PBE gives U4Zn7Ga6 (Im-3m) a density of 9.43 g/cm³, a cohesive energy of 2.92 eV/atom and a states at Fermi level of 1.30 per eV per atom.
Experiment gives Ta4AlC3 (P63/mmc) a volume of 12.64 Å³/atom (293 K, diffraction). PBEsol predicts that Ta4AlC3 (P63/mmc) has a volume of 12.6 Å³/atom.
r²SCAN predicts that LiTa₃N₄ (#51) has a volume of 10.0 Å³/atom.
r²SCAN+rVV10 gives LaPS (#62) a density of 4.85 g/cm³, an energy above competing phases of -70 meV/atom and a cohesive energy of 5.54 eV/atom.
r²SCAN+rVV10 predicts that Ba₃Mn₉Sb₂As₆ (#107) has a formation energy of -0.76 eV/atom.
PBE predicts that Ba₄MnO₅ (#59) has a largest atomic moment of 3.71 μB, a magnetisation of 0.00 T, a size of the spin polarisation at Fermi level of 0.0 % and a lead of parallel spins over the best other order of -130 meV per magnetic atom.
r²SCAN gives Ti2Cu3 (I4/mmm) a density of 6.97 g/cm³, an energy above competing phases of 40 meV/atom, a cohesive energy of 4.31 eV/atom and a states at Fermi level of 0.53 per eV per atom.
r²SCAN predicts that La₄Cu₆O₄Se₅ (#139) has a density of 6.85 g/cm³ and a cohesive energy of 5.20 eV/atom.